Calculated properties

crystal; space group; functional; result; measured
CeAg2KCl8; P-1; r2SCAN+rVV10 shifted to the HSE06 gap; RI (long-wavelength limit) 3.71; -
CrBr2F2; Cmmm; r2SCAN+U+rVV10 shifted to the HSE06 gap; "RI (long-wavelength limit) 4.08; refractive index at 589 nm 1.47"; -
NbCa2O4; Pbam; r2SCAN shifted to the HSE06 gap; "RI (long-wavelength limit) 2.20; high-frequency dielectric constant 4.88; refractive index at 589 nm 2.32; Δn(λ → ∞) 0.457; birefringence at 589 nm 0.710; optical absorption edge at 1 μm⁻¹ (direct transitions only) 1.90 eV"; -
Rb8Br3Cl4; C2/m; r2SCAN+rVV10 shifted to the HSE06 gap; "RI (long-wavelength limit) 1.83; high-frequency dielectric constant 3.36; refractive index at 589 nm 1.40; Δn(λ → ∞) 0.067; birefringence at 589 nm 0.258; optical absorption edge at 1 μm⁻¹ (direct transitions only) 0.85 eV"; -
NpCl2F5; P-1; r2SCAN+rVV10 shifted to the HSE06 gap; "RI (long-wavelength limit) 1.73; high-frequency dielectric constant 3.02; refractive index at 589 nm 1.79; Δn(λ → ∞) 0.258; birefringence at 589 nm 0.335; optical absorption edge at 1 μm⁻¹ (direct transitions only) 2.63 eV"; -
TlFeVS3; P21/m; r2SCAN shifted to the HSE06 gap; "RI (long-wavelength limit) 3.12; high-frequency dielectric constant 9.75; refractive index at 589 nm 3.59; Δn(λ → ∞) 0.465; birefringence at 589 nm 0.902; optical absorption edge at 1 μm⁻¹ (direct transitions only) 1.37 eV"; -
Ce2LaO4Br; P2/m; r2SCAN+U shifted to the HSE06 gap; "RI (long-wavelength limit) 2.00; high-frequency dielectric constant 4.00; refractive index at 589 nm 2.10; Δn(λ → ∞) 0.058; birefringence at 589 nm 0.089; optical absorption edge at 1 μm⁻¹ (direct transitions only) 2.24 eV"; -
Zr2AtCl5; Amm2; r2SCAN shifted to the HSE06 gap+SOC; "RI (long-wavelength limit) 2.97; refractive index at 589 nm 1.73"; -
RbCoF3; Cmcm; r2SCAN+U shifted to the HSE06 gap; "RI (long-wavelength limit) 1.52; high-frequency dielectric constant 2.31; refractive index at 589 nm 1.53; Δn(λ → ∞) 0.005; birefringence at 589 nm 0.005; Abbe number V_d 76"; RbCoF3 (Pm-3m): refractive index = 1.511 (at 589 nm), electronic permittivity = 2.18 (infrared reflectivity fit)
Cs6I5; C2/m; r2SCAN+rVV10 shifted to the HSE06 gap; "RI (long-wavelength limit) 1.98; high-frequency dielectric constant 3.93; refractive index at 589 nm 1.46; Δn(λ → ∞) 0.035; birefringence at 589 nm 0.034; optical absorption edge at 1 μm⁻¹ (direct transitions only) 0.74 eV"; -
HfCe2Cs2S6; C2/m; r2SCAN+rVV10 shifted to the HSE06 gap; "RI (long-wavelength limit) 2.03; high-frequency dielectric constant 4.13; refractive index at 589 nm 2.09; Δn(λ → ∞) 0.116; birefringence at 589 nm 0.140; Abbe number V_d 20"; -
TaBa5N4F2; Amm2; r2SCAN shifted to the HSE06 gap; "RI (long-wavelength limit) 2.50; high-frequency dielectric constant 6.26; refractive index at 589 nm 2.17; Δn(λ → ∞) 0.151; birefringence at 589 nm 0.396; optical absorption edge at 1 μm⁻¹ (direct transitions only) 1.17 eV"; -
PtBaIO6; P312; r2SCAN shifted to the HSE06 gap; "RI (long-wavelength limit) 2.32; high-frequency dielectric constant 5.40; refractive index at 589 nm 2.13; Δn(λ → ∞) 0.142; birefringence at 589 nm 0.398; optical absorption edge at 1 μm⁻¹ (direct transitions only) 1.36 eV"; -
Rb6Cl5; C2/m; r2SCAN+rVV10 shifted to the HSE06 gap; "RI (long-wavelength limit) 1.85; high-frequency dielectric constant 3.41; refractive index at 589 nm 1.38; Δn(λ → ∞) 0.050; birefringence at 589 nm 0.404; optical absorption edge at 1 μm⁻¹ (direct transitions only) 0.95 eV"; -
RhCoF6; P-1; r2SCAN+U shifted to the HSE06 gap; "RI (long-wavelength limit) 2.25; high-frequency dielectric constant 5.17; refractive index at 589 nm 1.72; Δn(λ → ∞) 0.793; birefringence at 589 nm 0.991; optical absorption edge at 1 μm⁻¹ (direct transitions only) 1.10 eV"; -
Cs3Sr2NpSe6; C2/m; r2SCAN+rVV10 shifted to the HSE06 gap; "RI (long-wavelength limit) 2.28; high-frequency dielectric constant 5.19; refractive index at 589 nm 2.69; Δn(λ → ∞) 0.074; birefringence at 589 nm 0.582; optical absorption edge at 1 μm⁻¹ (direct transitions only) 1.79 eV"; -